[B3LYP] B1 PbSe: bulk modulus B = 45 GPa [lab value: bulk modulus = 54.1 GPa (298 K)]
[revTPSS, Reuss's bound, as under hydrostatic pressure] triclinic WCuO4: bulk modulus B = 70 GPa [lab value: bulk modulus = 139 GPa]
[BEEF-vdW] ZnO: bulk modulus B = 123 GPa [lab value: bulk modulus = 143 GPa (hexagonal, 293 K, polycrystal average from single-crystal data)]
[RPBE] hcp Tb: bulk modulus B = 36 GPa [lab value: bulk modulus = 38.7 GPa (α, close-packed hexagonal, 300 K)]
[PBE+D3] epsilon-FeSi: bulk modulus B = 238 GPa [lab value: bulk modulus = 173 GPa (B20, ultrasonic spectroscopy)]
[PBEsol, Reuss's bound, as under hydrostatic pressure] eitelite Na2MgC2O6: bulk modulus B = 66 GPa [lab value: bulk modulus = 68.6 GPa (single crystal, synchrotron single-crystal XRD in a diamond-anvil cell)]
[r2SCAN+rVV10] zircon-type VGdO4: bulk modulus B = 139 GPa [lab value: bulk modulus = 114.6 GPa (powder, ultrasonic measurements)]
[vdW-DF3-opt2] strontianite (SrCO3) in #62: bulk modulus B = 65 GPa [lab value: bulk modulus = 59 GPa (strontianite (aragonite type), single crystal, 298 K, adiabatic, aggregate from single-crystal stiffnesses, Brillouin spectroscopy)]
[r2SCAN meta-GGA] Ni3Si in Pm-3m: bulk modulus B = 244 GPa
[vdW-DF3-opt2] rhombohedral Bi in #166: bulk modulus B = 35 GPa [lab value: bulk modulus = 32.5 GPa (trigonal, single crystal, 300 K, Reuss value derived from single-crystal elastic constants)]
[SCAN, Reuss's bound, as under hydrostatic pressure] rutile GeO2: bulk modulus B = 237 GPa [lab value: bulk modulus = 258.85 GPa (rutile, 293 K, adiabatic, Hill average of single-crystal constants, ultrasonic pulse)]
[vdW-DF-cx] GdPdBi in F-43m: bulk modulus B = 85 GPa
[r2SCAN+rVV10] magnesite (MgCO3) in #167: bulk modulus B = 122 GPa [lab value: bulk modulus = 113.8 GPa (calcite type, 298 K, adiabatic, Hill average from measured single-crystal stiffnesses, ultrasonic pulse)]
[PBE0] kalininite (Cr2ZnS4): bulk modulus B = 97 GPa [lab value: bulk modulus = 96 GPa (300 K, synchrotron powder XRD in a diamond anvil cell with helium)]
[revPBE+D3, Reuss's bound, as under hydrostatic pressure] LiN3 in #12: bulk modulus B = 35 GPa [lab value: bulk modulus = 19.1 GPa (equation of state)]
[vdW-DF-cx] rock-salt SrTe: bulk modulus B = 36 GPa [lab value: bulk modulus = 40 GPa]
[PBE+U, under hydrostatic pressure] Mn3O4 in #141: bulk modulus B = 115 GPa [lab value: bulk modulus = 137 GPa (hausmannite, powder, isothermal, K' assumed 4, diamond anvil cell XRD)]
[BLYP] InTi2C MAX phase: bulk modulus B = 113 GPa [lab value: bulk modulus = 148 GPa (MAX phase)]
[revTPSS] rock-salt CaSe in Fm-3m: bulk modulus B = 50 GPa [lab value: bulk modulus = 52 GPa (298 K, isothermal)]
[PBE0] chalcopyrite ZnSnAs2 in I-42d: bulk modulus B = 62 GPa
[DFT (PBEsol)] rock-salt NaF in #225: bulk modulus B = 49 GPa [lab value: bulk modulus = 48.5 GPa]
[B3LYP, Reuss's bound, as under hydrostatic pressure] MnBaF4 in #36: bulk modulus B = 53 GPa
[RPBE] rock-salt MgS: bulk modulus B = 69 GPa [lab value: bulk modulus = 78.9 GPa]
[RPBE] α-AgGaO2 in R-3m: bulk modulus B = 122 GPa [lab value: bulk modulus = 169 GPa (3-layer polytype, powder, synchrotron XRD to 9.7 GPa)]
[r2SCAN, Reuss's bound at 300 K] half-Heusler TiNiSn in F-43m: bulk modulus B = 133 GPa [lab value: bulk modulus = 124.9 GPa]
[LDA, Reuss's bound, as under hydrostatic pressure] A-La2O3: bulk modulus B = 124 GPa [lab value: bulk modulus = 113 GPa (A-type hexagonal)]
[revPBE] Mo: bulk modulus B = 254 GPa [lab value: bulk modulus = 262.6 GPa (bcc, 298 K)]
[HSE06+D3] zircon VErO4: bulk modulus B = 156 GPa [lab value: bulk modulus = 134 GPa (single crystal, single-crystal XRD in helium)]
[SCAN] calcite (CaCO3): bulk modulus B = 85 GPa [lab value: bulk modulus = 71 GPa (calcite)]
[DFT (PBE)] filled skutterudite Fe4PrP12: bulk modulus B = 157 GPa
[r2SCAN+U] spinel Cr2FeO4: bulk modulus B = 193 GPa [lab value: bulk modulus = 203.3 GPa (chromite, spinel, single crystal, 298 K, adiabatic)]
[vdW-DF3-opt2] spinel CdCr2Se4 in Fd-3m: bulk modulus B = 72 GPa [lab value: bulk modulus = 81 GPa (powder, 300 K, synchrotron XRD in helium)]